| formula | symmetry | system | theory | remark | result | observed |
|---|---|---|---|---|---|---|
| Li5HCl4 | I4/mmm | - | G0W0+BSE | - | binding energy of the lowest zero-momentum exciton 1.002 eV; lowest dipole-allowed exciton energy 6.373 eV; n(589 nm) with excitonic effects 1.819 | - |
| In₃ZnCo₈Mn₄ | Pm3̄m, cubic | +1% biaxial strain in (110), no Poisson relaxation | r2SCAN | doubtful | E_strained − E_unstrained 2.358 meV/atom; average in-plane stress (tensile positive) 2.763 GPa | - |
| cubic perovskite FeSrO₃ | Pm3̄m, cubic | two-up, one-down spin sequence | MS-B86bl | - | magnetization M 0.25 Bohr magnetons per atom | FeSrO3 (Pm-3m): saturation moment per atom 0.7 μB (in a saturating field, 4 K, pulsed-field magnetization along [111]) |
| Ni₃CrS₄ | P4̄3m, cubic | - | PET-OMat-S (machine-learned potential) | - | v_L (polycrystal) 4.799 km s⁻¹; speed of sound (shear waves, polycrystal) 2.520 km s⁻¹; θ_D^el 323.4 K | - |
| AlAuSiSe₄ | I4̄, tetragonal | - | MS2 | - | mean atomic volume 23.8 A^3/atom | - |
| Pd5Pt | P-62m | - | PBEsol | - | ρ 13.71 g cm⁻³; mean nearest-neighbor separation 2.714 Å; a-axis lattice constant 4.715 Å; lattice parameter c 4.575 Å; Pt-site bond length averaged over the 12 nearest neighbours 2.746 Å | - |
| GaAgSe₂O₈ | C2/m, monoclinic | under uniaxial strain of +1.2% in the [001] direction | r2SCAN | doubtful | hole conductivity effective mass (directional harmonic mean) 4.356 m_0 | - |
| fluorite-type In₂Au | - | - | WC | - | density of states within about 0.2 eV of the Fermi energy 0.345 states/eV per atom; average v_F 11.57 10⁵ m/s | - |
| Pt₂WSe₄STe | Cm, monoclinic | - | r2SCAN | - | mean atomic volume 22.2 A^3/atom | - |
| PbTi₄SiN₂ | P2/m, monoclinic | - | HISS | - | bulk modulus B_0 178 GPa | - |
| TaNbMo12 | R-3 | +1.5% biaxial strain in the (0001) plane, other dimensions held | HSE06 | - | density of states within about 0.4 eV of the Fermi energy 0.418 states/eV per atom | - |
| AlKMg₂Te₄ | I4̄2m, tetragonal | - | PBEsol | doubtful: it relaxed to a cell whose proportions differ from the given one's by over 8% | enthalpy of formation -0.72 eV atom⁻¹ | - |
| AlTaCo₂ | P4/mmm, tetragonal | in the unit cell of Ti₂TaAl | r2SCAN | - | C12 14.41 GPa; C13 7.35 GPa; C33 100.1 GPa; C44 40.05 GPa; maximum site-projected spin moment 1.435 μB; ν (Hill average) 0.090 | unstrained AlTaCo2 (Fm-3m): ordered moment 0.75 μB (for Co) |
| Sn₃P₄ | P4̄3m, cubic | +1.6% biaxial strain in (111), no Poisson relaxation | r2SCAN | doubtful | hole conductivity effective mass (directional harmonic mean) 0.344 m_0 | - |
| C₁₂H₄F₄At₂O₂ | P1̄, triclinic | - | r2SCAN+D3(BJ) | - | bulk modulus B_0 10 GPa | - |
| Al₇Ti | Fm3̄m, cubic | (001) plane strained biaxially by -1% | HSE06 | - | calculated band gap 0.00 eV | - |
| MgInF5 | Immm | - | MS2 | - | enthalpy of formation -2.79 eV atom⁻¹ | - |
| Zn₅MnZrHf₅ | Imm2, orthorhombic | - | PBEsol | - | density of states within about 0.4 eV of the Fermi energy 0.503 states/eV per atom | - |
| HgCo₂RhSc₄ | R3̄m, rhombohedral | (0001) plane strained biaxially by +2.4% | PBEsol | - | mean atomic volume 17.1 A^3/atom | - |
| PbSrBa₂Te₄ | P2/m, monoclinic | - | N12 | - | mean atomic volume 39.0 A^3/atom | - |
| NaUO3 | Pm-3m | - | PBEsol | - | ρ 6.663 g cm⁻³; mean nearest-neighbor separation 2.303 Å; a-axis lattice constant 4.254 Å; Na-site bond length averaged over the 12 nearest neighbours 3.008 Å | NaUO3 (orthorhombic CaTiO3 type, Pnma): density 7.2 g/cm³ (X-ray density, X-ray powder diffraction) |
| C₂₄H₂₀ClNO₂Se₂ | P1̄, triclinic | - | rVV10 | without LO-TO splitting | top zone-centre optical mode 3122 cm-1 | - |
| ZnCrO₂ | R3̄m, rhombohedral | in the unit cell of MoZnO₂ | r2SCAN | - | density of states within about 0.2 eV of the Fermi energy 0.417 states/eV per atom; average v_F 3.047 10⁵ m/s; spin polarization near E_F 73.03 %; maximum site-projected spin moment 2.508 μB | - |
| MoNbHf₄N₆ | Amm2, orthorhombic | - | r2SCAN | - | θ_D^el 548.0 K | - |
| CoRu₂Ta | Pmm2, orthorhombic | - | SOGGA | - | density of states within about 0.2 eV of the Fermi energy 1.074 states/eV per atom | - |
| Pb₂TiCaO₆ | F4̄3m, cubic | in the unit cell of SrTiPb₂O₆ | HSE06 | - | calculated band gap 3.39 eV | - |
| BiCdBaF | P4/nmm, tetragonal | in the unit cell of BaMgBiF | PBEsol | - | calculated smallest direct gap 0.180 eV | - |
| Al₅P₂AsSb₂ | Imm2, orthorhombic | under 6 GPa pressure | mBJ | doubtful | electron effective mass 0.54 m_0 | - |
| Zn₅Cd₂Te₇ | R3m, rhombohedral | - | bond-order (force field) | - | mean atomic volume 29.1 A^3/atom | - |
| Ga7N3As3Sb | Imm2 | +2% uniaxial strain along [100] | PET-MAD-S 1.6 (machine-learned potential) | - | E_strained − E_unstrained 2.453 meV/atom; uniaxial stress (tension positive) 2.244 GPa | - |
| Mg3Nb2O8 | C2/m | - | PBEsol | - | electron effective mass 2.30 m_0 | - |
| Co₂IrW | Cmcm, orthorhombic | +1.6% biaxial strain in (010), no Poisson relaxation | r2SCAN | - | magnetization M 0.42 Bohr magnetons per atom | - |